{"compound": "rhombohedral GaBP2", "space_group": "R3m", "system": "uniaxial strain ε = +3% along [11-20]", "method": "DFT-PBE", "energy relative to the unstrained structure [meV/atom]": 7.680, "tension-positive uniaxial stress [GPa]": 4.949}
{"compound": "trigonal HgBe2P2", "space_group": "P-3m1", "method": "PBEsol+D3(BJ)", "electronic DOS in a window of about ±0.2 eV centered on the Fermi energy [states/eV per atom]": 0.224}
{"compound": "tetragonal HfNbC2", "space_group": "P4/mmm", "system": "in the TaNbC2 lattice", "method": "DFT-PBE", "electronic DOS in a window of about ±0.2 eV centered on the Fermi energy [states/eV per atom]": 0.289, "⟨v_F⟩ [10⁵ m/s]": 7.223}
{"compound": "CaSi2", "space_group": "Fm-3m", "lab value": "CaSi2 (R-3m): formation enthalpy = -151.04 kJ/mol", "method": "DFT-PBEsol", "enthalpy of formation [eV per atom]": 0.44}
{"compound": "trigonal AlBP2", "space_group": "P3m1", "method": "DFT (r2SCAN)", "conduction-band effective mass [m_0]": 0.28}
{"compound": "cubic Laves phase ZrMo2", "lab value": "shear modulus = 66.1 GPa (C15 Laves, polycrystal, corrected for porosity, sample contains 5% Mo, pulse-echo ultrasound)", "method": "DFT-PBEsol", "electronic DOS in a window of about ±0.2 eV centered on the Fermi energy [states/eV per atom]": 0.556, "isotropic shear modulus μ (Hill approximation) [GPa]": 59.92, "Hill Young's modulus E_H [GPa]": 163.6, "C11 [GPa]": 271.1, "C12 [GPa]": 168.6, "C44 [GPa]": 66.50}
{"compound": "orthorhombic GeSiO4", "space_group": "Cmmm", "method": "HSE03", "theoretical minimum direct band gap [eV]": 4.890}
{"compound": "Ti2CSn MAX phase", "space_group": "P63/mmc", "method": "DFT-PBEsol", "remark": "doubtful: the result may have an error that comes from the set-up or the analysis", "phonon contribution to the c-axis resistivity at 300 K [μΩ-cm]": 24.14}
{"compound": "α-B6O", "system": "-1% isotropic strain within the (0001) plane", "method": "LAK", "energy relative to the unstrained structure [meV/atom]": 3.672, "average in-plane stress (tensile positive) [GPa]": -7.626}
{"compound": "ceria (CeO2)", "space_group": "Fm-3m", "system": "pressurized to 2.5 GPa", "lab value": "CeO2 (Fm-3m) at ambient pressure: volume = 13.19 Å³/atom (295 K, diffraction)", "method": "PET-OMat-S (machine-learned potential)", "cell volume per atom [Å³/atom]": 13.4}
{"compound": "ZrNbSi2", "space_group": "R-3m", "method": "SevenNet-0 (machine-learned potential)", "remark": "doubtful: it relaxed to a cell whose proportions differ from the given one's by over 8%", "cell volume per atom [Å³/atom]": 18.0}
{"compound": "CaO", "system": "pressurized to 16 GPa", "lab value": "CaO (NaCl type, Fm-3m) at ambient pressure: C44 = 81 GPa (single crystal, 298 K, adiabatic); CaO (rock salt, Fm-3m) at ambient pressure: Poisson's ratio = 0.212 (298 K, Hill average of single-crystal constants, ultrasonic pulse), longitudinal speed of sound = 8.155 km/s (298 K, Hill average of single-crystal constants, ultrasonic pulse), transverse speed of sound = 4.739 km/s (273 K, Hill average of single-crystal constants, ultrasonic pulse), Debye temperature = 673 K (single crystal, 298 K, from elastic constants, Hill average from single-crystal constants)", "method": "DFT-PBEsol", "C44 [GPa]": 76.69, "isotropic Poisson ratio (VRH)": 0.268, "longitudinal sound speed in the polycrystalline material [km s⁻¹]": 9.083, "speed of sound (shear waves, polycrystal) [km s⁻¹]": 5.115, "Debye temperature from elastic wave velocities [K]": 736.9}
{"compound": "rutile SnO2", "space_group": "P42/mnm", "system": "-1.5% isotropic strain within the (001) plane", "method": "DFT-PBE", "hole effective mass m_h* harmonically averaged over directions [m_0]": 1.246}
{"compound": "trigonal BaSb2O6", "space_group": "P-31m", "method": "PET-OMat-S (machine-learned potential)", "orientation-averaged phonon thermal conductivity at 300 K [W/m-K]": 7.105, "lattice thermal conductivity perpendicular to the c axis at 300 K [W/m-K]": 8.742, "phonon thermal conductivity along the c-axis at 300 K [W/m-K]": 3.831, "orientation-averaged phonon thermal conductivity at 300 K for isotopically pure material [W/m-K]": 7.154}
{"compound": "Ca6AsP2I3", "space_group": "C2/m", "method": "DFT (LDA)", "remark": "doubtful: it includes the strain energy of another functional's geometry", "mixing energy relative to Ca2PI and Ca2AsI in the R-3m structure [meV/atom]": 0.467}
{"compound": "trigonal InAl2As3", "space_group": "P3m1", "method": "DFT (r2SCAN)", "theoretical band-gap energy [eV]": 1.38}
{"compound": "GaP", "lab value": "a = 5.449 Å (zincblende, 298 K), density = 4130 kg/m³, or 4.13 g/cm³ (cubic -43m)", "method": "DFT-PBEsol", "lattice parameter along the a axis [angstrom]": 5.439, "density ρ [g/cc]": 4.157, "mean nearest-neighbor separation [angstrom]": 2.355}
{"compound": "tetragonal InAl2N3", "space_group": "I-4m2", "system": "-1.5% isotropic strain within the (001) plane", "method": "optB88-vdW", "energy relative to the unstrained structure [meV/atom]": 3.959, "average in-plane stress (tensile positive) [GPa]": -3.464}
{"compound": "tetragonal GaBAs2", "space_group": "P-4m2", "system": "uniaxial strain ε = -3.6% along [110]", "method": "DFT (LDA)", "energy relative to the unstrained structure [meV/atom]": 8.806, "tension-positive uniaxial stress [GPa]": -4.158}
{"compound": "monoclinic ZrO2", "lab value": "volume = 11.73 Å³/atom (298 K, diffraction)", "method": "rigid-ion Morse (force field)", "cell volume per atom [Å³/atom]": 11.8}
{"compound": "Rb3TaO8", "space_group": "I-42m", "lab value": "volume = 16.76 Å³/atom (diffraction)", "method": "PBEsol+U", "cell volume per atom [Å³/atom]": 16.4}
{"compound": "cubic Laves phase LaPt2", "method": "DFT-PBE", "enthalpy of formation [eV per atom]": -1.06}
{"compound": "ZrSiC2", "space_group": "R3m", "method": "HSE06@PBE", "theoretical minimum direct band gap [eV]": 1.813}
{"compound": "cubic TiMo", "space_group": "Pm-3m", "method": "PET-OMAD-S (machine-learned potential)", "cell volume per atom [Å³/atom]": 15.3}
{"compound": "trigonal Ta2VTiC2", "space_group": "P3m1", "method": "DFT-PBEsol", "cell volume per atom [Å³/atom]": 12.7}
{"compound": "cubic WPtGe2", "space_group": "Fm-3m", "method": "PET-MAD-S 1.6 (machine-learned potential)", "lowest Γ-point phonon frequency excluding acoustic modes (imaginary reported as negative) [cm-1]": 127.4}
{"compound": "H-phase Ti2CS", "system": "+2% equibiaxial strain in (0001), other strain components zero", "method": "DFT-PBEsol", "mean nearest-neighbor separation [angstrom]": 2.253, "shortest S nearest-neighbour distance [angstrom]": 2.511, "maximum first-shell S–neighbour separation r_max [angstrom]": 2.511}
{"compound": "cubic TiPtSi", "space_group": "F-43m", "method": "PET-OMat-S (machine-learned potential)", "orientation-averaged phonon thermal conductivity at 300 K [W/m-K]": 26.85, "orientation-averaged phonon thermal conductivity at 300 K for isotopically pure material [W/m-K]": 28.10}
{"compound": "trigonal BaAlGeH", "space_group": "P3m1", "method": "DFT-PBE", "remark": "doubtful", "hole effective mass m_h* harmonically averaged over directions [m_0]": 0.613}
{"compound": "TiN", "system": "-0.5% isotropic strain within the (110) plane", "lab value": "unstrained TiN (Fm-3m): volume = 9.49 Å³/atom (diffraction)", "method": "DFT-PBE", "cell volume per atom [Å³/atom]": 9.5}
{"compound": "cubic AuNi2Si", "space_group": "Fm-3m", "method": "LDA (VWN)", "theoretical band-gap energy [eV]": 0.00}
{"compound": "tetragonal LaIr2Si2", "space_group": "I4/mmm", "method": "DFT-PBEsol", "C33 [GPa]": 230.8, "C44 [GPa]": 116.6, "isotropic Poisson ratio (VRH)": 0.230, "longitudinal sound speed in the polycrystalline material [km s⁻¹]": 5.275, "speed of sound (shear waves, polycrystal) [km s⁻¹]": 3.125, "Debye temperature from elastic wave velocities [K]": 398.9}